{"compound": "beta-diarsenic tritelluride", "method": "HISS", "calculated Eg^dir [eV]": 0.613, "experiment": "As2Te3 (C2/m): band gap = 1.0 eV (298 K)"}
{"compound": "InCd2Co6Sc3", "space_group": "C2/m", "method": "PBEsol+SOC", "net magnetic moment μ [μB per atom]": 0.08}
{"compound": "BiAgF4", "space_group": "I41/amd", "method": "r2SCAN+D4", "formation enthalpy [eV/atom]": -2.13}
{"compound": "Ni3Fe", "space_group": "P4/mmm", "method": "DFT-PBEsol", "remark": "not the ground state", "electronic DOS in a window of about ±0.4 eV centered on the Fermi energy [states/eV per atom]": 1.313, "electron spin polarization in an energy window around EF [%]": -7.03, "Γ-point frequency of the computational cell's topmost phonon branch [cm^-1]": 291.3, "maximum local spin moment [μ_B]": 2.889, "experiment": "Ni3Fe (Pm-3m): ordered moment = 2.75 μB (for Fe, neutron diffraction)"}